compound; symmetry; system; functional; volume [Å³ per atom]; lab value
ordered Si₀.₅Ge₀.₅; Cm; -2% biaxial strain in the (010) plane; PET-MAD-S 1.6 (machine-learned potential); 21; -
Pt₆Ge₂Si; P-6; -; PBEsol; 15; -
zirconium niobium nitride ZrNbN₂; Imma; -0.5% uniaxial strain along [100]; PET-OMat-S (machine-learned potential); 12; -
RbSn2As3O12; R-3; -; PBEsol; 15; -
BFO; R3m; -; PET-OMat-S (machine-learned potential); 14; BiFeO3 (R3c): volume = 12.47 Å³/atom (295 K, diffraction)
ordered In₀.₈Ga₀.₂As; R3m; -; PET-MAD-S 1.6 (machine-learned potential); 27; -
Mg₃Zn₅SSe₇; Pm; -1.5% biaxial strain in the (010) plane; PBE; 24; -
cobalt tantalum sulfide CoTaS₄; P-6m2; at 0.5 GPa; rev-vdW-DF2; 17; -
antifluorite Mg2Ge; Fm-3m; -; r2SCAN; 21; -
titanium niobium vanadium nitride TiNbVN₃; C2/c; -; MACE-MPA-0 (machine-learned potential); 10; -
NiAs-type MoN; P63/mmc; -; PBEsol; 10; MoN (P63mc): volume = 10.01 Å³/atom (diffraction)
SiC3; Imm2; +2% uniaxial strain along [100]; GFN1-xTB (tight binding); 8; -
intermetallic LiEuPb; P6₃mc; -; PBE+U; 29; -
ordered Cd₀.₂₅Zn₀.₇₅O; P3m1; -; PBEsol; 13; -
wurtzite CdS; P63mc; -2.4% biaxial strain in the (11-20) plane; CHGNet 0.3.0 (machine-learned potential); 26; unstrained CdS (P63mc): volume = 25.12 Å³/atom (diffraction)
MnSe2; Pa-3; -; LDA; 16; -